First-principles data

Q: What does DD-PBE0 give for ordered Na$_{1.5}$Li$_{0.5}$Te [P-4m2, tetragonal]?
A: The theoretical smallest valence-to-conduction band gap at the same k-point is 3.504 eV.

Task: estimate the PBEsol result for ScGaN2 [R-3m] (+2.4% uniaxial strain along [11-20]).
Answer: theoretical smallest valence-to-conduction band gap at the same k-point 2.786 eV

Task: estimate the LDA result for wurtzite-stannite Cu$_2$CdSiSe$_4$ (+4.5% shear strain between [100] and [001]).
Answer: theoretical smallest valence-to-conduction band gap at the same k-point 0.173 eV

Task: estimate the B1WC result for TiRhAs [F-43m, cubic] (+2% uniaxial strain along [111], other dimensions held).
Answer: theoretical smallest valence-to-conduction band gap at the same k-point 2.450 eV

Q: What does PBE0-1/3 give for InGaS$_3$ [Cmc2$_1$, orthorhombic] (-3% uniaxial strain along [100], other dimensions held)?
A: The theoretical smallest valence-to-conduction band gap at the same k-point is 4.330 eV.
When unstrained InGaS3 (P61) is measured, the band gap is 2.73 eV (imaging spectroscopic ellipsometry).

Task: estimate the OFR2 result for ordered Mg$_{0.25}$Cd$_{0.75}$S [C2/m, monoclinic].
Answer: theoretical smallest valence-to-conduction band gap at the same k-point 0.942 eV

Task: estimate the HSE06+D3(BJ) result for ordered Hf$_{0.5}$Zr$_{0.5}$S$_2$ [P-3m1, trigonal].
Answer: theoretical smallest valence-to-conduction band gap at the same k-point 2.417 eV

Task: estimate the mBEEF result for InGa$_2$AlSb$_2$As$_2$ [Cm, monoclinic] (-3% uniaxial strain along [001]).
Answer: theoretical smallest valence-to-conduction band gap at the same k-point 0.444 eV

Q: What does HSE06 give for HgTl2PbCl4 [C2/m] (-3% biaxial strain in the (100) plane, other dimensions held)?
A: The theoretical smallest valence-to-conduction band gap at the same k-point is 2.970 eV.

Task: estimate the r²SCAN result for bismuth oxytelluride [I4/mmm, tetragonal] (remark: doubtful: the gap is so narrow that the bands may be crossed or inverted).
Answer: theoretical smallest valence-to-conduction band gap at the same k-point 1.408 eV

Q: What does HSE06 give for AgTlSe [Pnma, orthorhombic]?
A: The theoretical smallest valence-to-conduction band gap at the same k-point is 1.248 eV.

Task: estimate the DD-PBE0 result for Li$_2$InGaTe$_4$ [I-4, tetragonal].
Answer: theoretical smallest valence-to-conduction band gap at the same k-point 2.453 eV